We ran PBEsol on trigonal RhCo in P3m1 (biaxially strained by +1.2% in the (0001) plane) and found that its lattice strain perpendicular to the (0001) planes is -0.764 %.
We ran vdW-DF-cx on Sc2InGaO6 in P1 (P1 order with 50% unlike pairs) (remark: doubtful: it includes the strain energy of another functional's geometry) and found that its energy difference ΔE with respect to the Cm arrangement having 29% dissimilar-atom pairs is -1.329 meV/atom.
When TlMn4Ni3O12 in Im-3 is calculated with r2SCAN, the net magnetization is 0.9 μB/atom.
We ran PBE on hexagonal Sc3V2Si3 in P6_3/mcm and found that its unit cell dimension a is 7.649 Å and its c-axis length is 5.181 Å.
When hexagonal Pd6InBBi in P-6 is calculated with r2SCAN, the calculated density is 11.31 g/cm³, the mean NN distance is 2.522 Å, the unit cell dimension a is 7.191 Å, the c-axis length is 3.190 Å and the avg. NN distance at the In site (11 neighbors) is 2.848 Å.
When NbSeTe in P-6m2 is calculated with PBE+D3(BJ), the DOS within ~0.2 eV of E_F is 1.072 states/eV per atom.
When hexagonal La2O3 in P-3m1 (-1% uniaxial strain along [0001]) is calculated with PBE, the V/N is 17 Å^3/atom. In experiments on unstrained La2O3 (Ia-3), the volume is 18.62 Å³/atom (diffraction).
We ran r2SCAN on monoclinic Cd5ZnS5Se in P2 (+3% uniaxial deformation along [001], cell otherwise fixed) and found that its conduction-band effective mass is 0.14 m0.
When ZnSiO3 in C2/m (-2.25% uniaxial strain along [010], other dimensions held) is calculated with rigid-ion Morse (force field) (remark: doubtful: it relaxed to a cell whose proportions differ from the given one's by over 8%), the strain energy E_s is 4.740 meV/atom and the longitudinal stress in uniaxial tension (+) or compression (−) is -6.393 GPa.
We ran vdW-DF-cx on orthorhombic TiGe3O8 in Immm and found that its calculated lowest direct band-gap energy E_dir is 1.445 eV.
We ran LDA on trigonal PbZnSSe in P3m1 (+3% uniaxial strain parallel to [0001]) and found that its strain energy E_s is 1.038 meV/atom and its longitudinal stress in uniaxial tension (+) or compression (−) is 0.437 GPa.
When SrCaMn2O5 in Pmmm is calculated with PBE, the net magnetization is 0.8 μB/atom.
When Cu3Au-type MnNi3 is calculated with MEAM (force field) (remark: without LO-TO splitting), the highest phonon wavenumber at q = 0 (without LO–TO splitting) is 318 1/cm.
We ran PBE on BaCoFeAs2 in I-4m2 and found that its V/N is 20 Å^3/atom.
We ran LDA on rhombohedral ordered Sn0.5Ge0.5S0.5Se0.5 in R3m and found that its V/N is 22 Å^3/atom.
We ran LDA on cubic Co4TiAl3 in Im-3m and found that its DOS within ~0.2 eV of E_F is 0.555 states/eV per atom and its largest local spin magnetic moment μ_spin is 0.000 μ_B.